Calculated properties

Task: estimate the GFN1-xTB (tight binding) result for GeCSi10 in Cm.
Answer: calculated minimum direct band gap 0.182 eV

Q: What does HSE06@PBE give for MgCd2SeTe2 in Cm (+3% uniaxial strain along [010], other dimensions held)?
A: The calculated minimum direct band gap is 1.752 eV.

Measurements on SnS2 (CdI2 type, P-3m1) find a smallest direct gap of 2.88 eV (single crystal, forbidden direct transitions, optical absorption).
Task: estimate the GW (G₀W₀@LDA) result for stannic sulfide in I-42d.
Answer: calculated minimum direct band gap 2.623 eV

Measurements on unstrained Ta2O5 (Amm2) find a band gap of 4.0 eV (powder, diffuse reflectance).
Q: What does PBE0@PBE give for ditantalum pentoxide in Pmm2 (under biaxial strain of +2% in the (001) plane, other dimensions fixed)?
A: The calculated minimum direct band gap is 4.932 eV.

In experiments on YTaO4 (C2/c), the band gap is 5.0 eV (transmittance).
Q: What does DFT-PBE give for M-YTaO4 in C2/c?
A: The calculated minimum direct band gap is 4.156 eV.

Task: estimate the DFT-PBE result for CdZn₅O₆ in Pmm2 (biaxially strained by +1.6% in the (001) plane).
Answer: calculated minimum direct band gap 0.314 eV

Measurements on AlGa3N4 (alloy, P63mc) find a band gap of 3.95 eV (film, 106 nm, 300 K, spectroscopic ellipsometry).
Q: What does DFT (LDA) give for AlGa₃N₄ in P-43m (at the lattice parameters of Sc₃AlN₄)?
A: The calculated minimum direct band gap is 1.203 eV.

Q: What does PW91 give for OsSbSe in P2₁/c (under biaxial strain of +2.4% in the (001) plane, other dimensions fixed)?
A: The calculated minimum direct band gap is 1.110 eV.

Task: estimate the HSE06@PBE result for Ga₂AlP₃ in R3.
Answer: calculated minimum direct band gap 2.236 eV

Task: estimate the DFT-PBE result for scandium orthoaluminate in I4/mcm.
Answer: calculated minimum direct band gap 2.776 eV

Task: estimate the DFT-PBEsol result for YAl₂Cu₃O₆ in C2/m.
Answer: calculated minimum direct band gap 2.014 eV

Q: What does LAK give for Cd₅Mg₃S₇Se in R3m?
A: The calculated minimum direct band gap is 2.147 eV.

Q: What does HSEsol give for BeSnP₂ in I-42d?
A: The calculated minimum direct band gap is 1.596 eV.

In experiments on HgS (P3221), the band gap is 2.0 eV.
Q: What does DFT-HSE06 give for HgS in P63mc?
A: The calculated minimum direct band gap is 0.435 eV.

In experiments on unstrained ReSSe (alloy, P-1), the optical gap is 1.39 eV (exciton peak in optical absorption).
Task: estimate the HSE06@PBE result for ReSSe in P-1 (biaxially strained by -1% in the (001) plane).
Answer: calculated minimum direct band gap 1.821 eV

In experiments on BaSnO3 (Pm-3m), the smallest direct gap is 3.57 eV (cubic perovskite, single crystal, 300 K, STEM-EELS).
Task: estimate the GW (G₀W₀@PBE) result for perovskite barium metastannate.
Answer: calculated minimum direct band gap 1.783 eV

In the lab, SnO2 (P42/mnm) shows a band gap of 3.6 eV (rutile, direct, low temperature).
Q: What does RPBE give for rutile SnO2 in P42/mnm?
A: The calculated minimum direct band gap is 0.512 eV.

Q: What does PBE0 give for Hg2SeTe in R3m (remark: doubtful: the k-mesh, or the interpolation on it, may be too coarse)?
A: The calculated minimum direct band gap is 0.442 eV.

Q: What does HSEsol give for Ba₂ZrPbO₆ in Fm-3m?
A: The calculated minimum direct band gap is 3.933 eV.

Q: What does HSE06@PBE give for aluminium trichloride in C2/m (biaxially strained by -1.2% in the (001) plane)?
A: The calculated minimum direct band gap is 6.672 eV.

Task: estimate the DFT (LDA) result for Ba₂TiSnO₆ in Fm-3m (at 8 gigapascals).
Answer: calculated minimum direct band gap 3.243 eV

Task: estimate the TPSS result for Mo2SSeTe2 in P3m1.
Answer: calculated minimum direct band gap 0.980 eV

Q: What does DFT-HSE06 give for cubic antiperovskite lithium oxide chloride (biaxially strained by +1.5% in the (111) plane)?
A: The calculated minimum direct band gap is 6.401 eV.

Measurements on unstrained ZrO2 (monoclinic, P21/c) find a smallest direct gap of 5.3 eV (electron energy loss spectroscopy).
Task: estimate the DFT (LDA) result for anatase-type zirconium(IV) oxide (+1% [001] uniaxial strain).
Answer: calculated minimum direct band gap 4.116 eV